Simulation summary

monoclinic GeS (space group P21/m)
functional: DFT-HSE06
theoretical smallest valence-to-conduction band separation at the same k-point: 0.82 eV
theoretical band gap including spin-orbit coupling: 0.46 eV
expt.: GeS (Pnma): smallest direct gap = 1.6 eV (single crystal, room-temperature absorption); GeS (orthorhombic layered, Pnma): band gap = 1.69 eV (80 K, optical absorption)